Computed values

Measurements on InN (F-43m) find a band gap of 0.61 eV (zincblende, direct).
Q: What does AM05 give for indium nitride [No. 216]?
A: The calculated electronic band gap is 0.00 eV.

Q: What does revM11 give for HgCd₂ZnS₄ [No. 111]?
A: The calculated electronic band gap is 6.32 eV.

Q: What does HSE06 give for SrAlGaB2O7 [R3] (+3% biaxial strain in the (0001) plane)?
A: The calculated electronic band gap is 5.93 eV.

Task: estimate the HISS+SOC result for Al₅As₃Sb₂ [No. 44].
Answer: calculated electronic band gap 1.56 eV

Q: What does HSE06 give for PdNiO₂ [No. 98] (remark: doubtful)?
A: The calculated electronic band gap is 1.72 eV.

Task: estimate the HSE06 result for PtTi₃S₃Se₅ [No. 156].
Answer: calculated electronic band gap 0.00 eV

Task: estimate the HISS result for Mn₃Cd₃Se₄Te₂ [No. 156] (on the lattice of Mg3Mn3Se4Te2).
Answer: calculated electronic band gap 1.17 eV

Task: estimate the HSE12s result for Zn₅MgTe₆ [No. 162].
Answer: calculated electronic band gap 0.00 eV

Q: What does N12 give for PtRhCu10 [C2/m]?
A: The calculated electronic band gap is 0.00 eV.

Q: What does HSEsol give for calcium peroxide [No. 63]?
A: The calculated electronic band gap is 4.37 eV.

Q: What does HSE06 give for Cd₅ZnMgO₇ [No. 8]?
A: The calculated electronic band gap is 1.45 eV.

Task: estimate the optB86b-vdW result for Sn₂Mn₂Ba [No. 139] (+1.5% shear strain between [100] and [001]).
Answer: calculated electronic band gap 0.00 eV

Task: estimate the N12 result for GaInCa₆O₂ [No. 225].
Answer: calculated electronic band gap 0.00 eV

Task: estimate the PBE0-1/3 result for GaSc₂N₃ [No. 164].
Answer: calculated electronic band gap 3.22 eV

Q: What does GW (G0W0 from PBEsol) give for aluminum monotelluride [No. 166] (+1.5% biaxial strain in the (0001) plane, other dimensions held)?
A: The calculated electronic band gap is 1.70 eV.

Q: What does HSE06 give for SrScIr4 [F-43m]?
A: The calculated electronic band gap is 0.00 eV.

Q: What does N12-SX give for Na₃Rb₃As₂ [No. 166]?
A: The calculated electronic band gap is 0.52 eV.

Task: estimate the HSE06 result for Ga₂Zn₃Se₆ [No. 146] (+2% uniaxial strain along [0001]).
Answer: calculated electronic band gap 2.24 eV

Q: What does HSE06 give for MgAl2O4 [Cmcm]?
A: The calculated electronic band gap is 7.18 eV.

Task: estimate the DD-r2SCANH result for Y₂Se₂Te [No. 71].
Answer: calculated electronic band gap 2.61 eV

Task: estimate the AM05 result for Co₂Ru₃W [No. 187].
Answer: calculated electronic band gap 0.00 eV

Q: What does r2SCAN give for orthorhombic cadmium stannate (+2.25% uniaxial strain along [001])?
A: The calculated electronic band gap is 1.10 eV.

Task: estimate the HSE06 result for titanium orthosilicate [No. 65].
Answer: calculated electronic band gap 2.68 eV

Task: estimate the vdW-DF2 result for FeRbF₆ [No. 166] (on the lattice of RbRuF6).
Answer: calculated electronic band gap 1.39 eV

Task: estimate the HSE06 result for Cd₂Mg₂SeS₃ [No. 44].
Answer: calculated electronic band gap 1.50 eV

Task: estimate the BEEF-vdW result for Cu₃ScY₂ [No. 123].
Answer: calculated electronic band gap 0.00 eV

In the lab, unstrained Sr2Ta2O7 (Cmcm) shows a band gap of 4.6 eV (powder).
Q: What does r2SCAN give for strontium pyrotantalate [No. 63] (+1.12% shear strain between [100] and [001])?
A: The calculated electronic band gap is 3.47 eV.

Task: estimate the HSE06 result for GaAuS₂ [No. 166] (on the lattice of AuAlS2).
Answer: calculated electronic band gap 1.45 eV

Q: What does BEEF-vdW give for iridium(III) bromide [No. 12]?
A: The calculated electronic band gap is 1.48 eV.

Q: What does WC give for MgNb2Rh3 [P4/mmm]?
A: The calculated electronic band gap is 0.00 eV.

Measurements on Mo3Ge (Pm-3n) find a band gap of 0 eV (a metal, no gap).
Task: estimate the LDA result for A15 Mo₃Ge [No. 223].
Answer: calculated electronic band gap 0.00 eV

Task: estimate the r2SCAN result for CdSr₂O₃ [No. 71] (on the lattice of Ca2CdO3).
Answer: calculated electronic band gap 0.94 eV